At the r2SCAN level, the (10-11) surface plane of La16Al13 (P-62m) (outermost layer LaAl, subsurface La) shows a work function of 3.25 eV. According to r2SCAN with HSE06 band edges, antisite N on the Se sublattice (NSe) in Zr2N2Se (P6_3/mmc) (at the chemical potential limit most favorable to the defect) has a formation energy with Fermi level at valence band top (charge 0) of 2.93 eV and a formation energy with Fermi level at valence band top (charge -1) of 2.94 eV. According to r2SCAN with HSE06 band edges, N on P's site in pseudocubic Si3P4 (P-43m) (in the growth that favours it most) has a formation energy with Fermi level at valence band top (charge +1) of 1.85 eV and a formation energy with Fermi level at valence band top (charge 0) of 1.68 eV. At the r2SCAN level, the (100) surface plane of CaNiSn2 (Cmcm) (outermost layer CaNiSn2, subsurface CaNiSn2) shows a surface energy of 0.96 J/m². In the lab, Ag2F5 (P-1) shows a volume of 13.96 Å³/atom (diffraction). At the r2SCAN level, Ag2F5 (P-1) shows a volume of 13.9 Å³ per atom. At the r2SCAN level, the (110) surface plane of Ni7Ir (Fm-3m) (outermost layer 4 Ni, subsurface Ni3Ir) shows a work function of 4.46 eV. At the HSE06 level, Li incorporated on the Cd sublattice (LiCd) in ordered Mg0.5Cd0.25Zn0.25O (I-42m) (remark: further charges may be stable) shows a transition level above valence band (0/-1) of 0.72 eV and a transition level below conduction band (0/-1) of 2.26 eV. At the r2SCAN level, a neutral In vacancy in In2TiO5 (Pnma) (site 4c at 0.1 0.25 0.08, In-rich) shows a defect formation energy of 8.20 eV. At the HSE06 level, the complex formed by O incorporated on the As sublattice and Cu incorporated on the Ga sublattice (OAs–CuGa) in GaAs shows a binding energy (positive if they attract) (Cu_Ga(-1) + O_As(+1) → Cu_Ga–O_As(0)) of 0.98 eV and a binding energy (positive if they attract) (Cu_Ga(-2) + O_As(+1) → Cu_Ga–O_As(-1)) of 1.27 eV. According to r2SCAN with HSE06 band edges, a missing Ba atom (VBa) in BaMg3(CO3)4 (R32) (remark: further charges may be stable) has a zero phonon line (electron capture at charge -1) of 4.75 eV, a relaxation energy (electron capture at charge -1) of 1.35 eV, a mean phonon energy (electron capture at charge -1) of 103 meV, a lower bound on the Huang Rhys factor (electron capture at charge -1) of 13.1, a classical barrier to nonradiative capture (electron capture at charge -1) of 2.14 eV and an emission peak if radiative (electron capture at charge -1) of 3.40 eV. According to r2SCAN+rVV10, Bi2Se (P-3m1) has a volume of 31.7 Å³ per atom. According to HSE06, a missing F atom (VF) in K3Zn2F7 (I4/mmm) (at (0, 0, 0.5) on the 2b Wyckoff position) has a transition level above valence band (+1/-1) of 4.93 eV and a transition level below conduction band (+1/-1) of 1.69 eV.